Within r2SCAN+rVV10, Au (Im-3m) (remark: doubtful) is found to have an average vF of 14.83 10⁵ m/s.
HfTa3O8 (R-3) (at 1.5 GPa) was studied in DFT-PBEsol, where its ΔV/V equals -0.550 %.
ScYAlN3 (P3m1) was studied in DFT-PBEsol, where its bulk modulus equals 203 GPa.
Na3F2Cl (C2/c) was studied in DFT-PBEsol, where its electron effective mass equals 0.49 m_0.
tetragonal BaTiO3 (P4mm) was studied in DFT-HSE06, where its computed minimum direct band gap equals 3.602 eV. In experiments on BaTiO3 (P4mm), the smallest direct gap is 3.05 eV (tetragonal, single crystal, 298 K, from k^2 extrapolation, optical absorption edge).
HgZnPI (Pmm2) was studied in DFT (LDA), where its volume equals 27.0 Å^3/atom.
Within DFT-PBE, Co (Fm-3m) is found to have a bulk modulus of 213 GPa. When Co (Fm-3m) is measured, the bulk modulus is 182 GPa (300 K).
Within DFT-PBEsol, a sheet of GeYSbTe4 (on the lattice of GeBiSbTe4) is found to have a nearest-neighbor distance averaged over all atoms of 2.940 Å, a thickness between the outermost atoms of 11.13 Å and an average nearest-neighbor distance at the 6-coordinate Y site of 3.049 Å.
Within MACE-MPA-0 (machine-learned potential), ordered Hf0.5Zr0.5GeO4 (I-4) (under uniaxial strain of -0.5% in the [110] direction) is found to have a volume of 10.7 Å^3/atom.
A two-dimensional crystal of Cu2WS4 (biaxially strained in plane by +1%) was studied in DFT-PBEsol, where its lowest optical phonon frequency at Γ (imaginary shown as negative) equals 92.59 cm^-1.
Within r2SCAN+rVV10, MoReS2Te2 (P-6m2) is found to have a computed E_gap of 0.00 eV.
tetragonal BaCu2S2 was studied in RPBE, where its computed E_gap equals 0.72 eV. Experiment gives BaCu2S2 (phase not stated) a band gap of 2.3 eV.
Within PET-OMat-S (machine-learned potential), AuAlTe2 (R3m) is found to have a volume of 31.7 Å^3/atom.
Ti (P6/mmm) was studied in PET-OMAD-S (machine-learned potential), where its volume equals 16.5 Å^3/atom. Measurements on Ti (P63/mmc) find a volume of 17.64 Å³/atom (diffraction).
Sr2CuO4 (I4/mmm) (+3% strain along the [001] axis, no transverse cell relaxation) was studied in DFT (LDA), where its nearest-neighbor distance averaged over all atoms equals 2.090 Å, its shortest Cu–X distance (X in the first shell) equals 1.896 Å and its maximum first-shell bond length around copper equals 1.933 Å.
A two-dimensional crystal of Hf2TaS2Se4 (biaxially strained in plane by +1.5%) was studied in PET-MAD-S 1.6 (machine-learned potential), where its ΔE vs. the undeformed cell equals 4.686 meV per atom and its mean normal membrane stress (tension positive) equals 1.259 N/m.
Within PBE+D3(BJ), HfSnS2Se2 (P2/m) is found to have a volume of 23.6 Å^3/atom.
VGe2Sb (R3m) (+1.6% biaxial strain in the (0001) plane) was studied in DFT-PBEsol, where its a equals 3.690 Å, its lattice constant c equals 19.88 Å, its mass density equals 6.757 g/cc, its nearest-neighbor distance averaged over all atoms equals 2.583 Å, its shortest Ge–X distance (X in the first shell) equals 2.531 Å and its maximum first-shell bond length around germanium equals 3.037 Å.
Within PET-OMAD-S (machine-learned potential), Zr2NbO6 (P-3m1) (+3% (0001) biaxial strain) is found to have a volume of 10.8 Å^3/atom.
Within DFT-PBEsol, ordered HfW0.5Mo1.5N3 (P3m1) (at 6 GPa) is found to have a near-Fermi-level density of states (DOS, window half-width ≈ 0.4 eV) of 0.343 states/eV per atom.
BaCaTi2O6 (P4/mmm) (+3% biaxial strain in the (110) plane) was studied in GLLB-SC, where its computed minimum direct band gap equals 3.712 eV.
SnGe2SeTe2 (P3m1) ((0001) biaxial strain, ε∥ = +1.5%, ε⊥ = 0) was studied in DFT-PBEsol, where its ΔE vs. the undeformed cell equals 4.171 meV per atom and its ⟨σ∥⟩ (tension positive) equals 1.735 GPa.
GeSi3 (R3m) (-2% biaxial strain in the (0001) plane) was studied in GW (G₀W₀@PBE), where its computed minimum direct band gap equals 2.053 eV.
Within DFT-PBEsol, tetragonal KCrF3 is found to have an a of 5.829 Å, a lattice constant c of 8.242 Å, a mass density of 3.512 g/cc and a nearest-neighbor distance averaged over all atoms of 2.227 Å. In the lab, it shows a = 6.036, c = 8.01 Å (tetragonal distorted perovskite).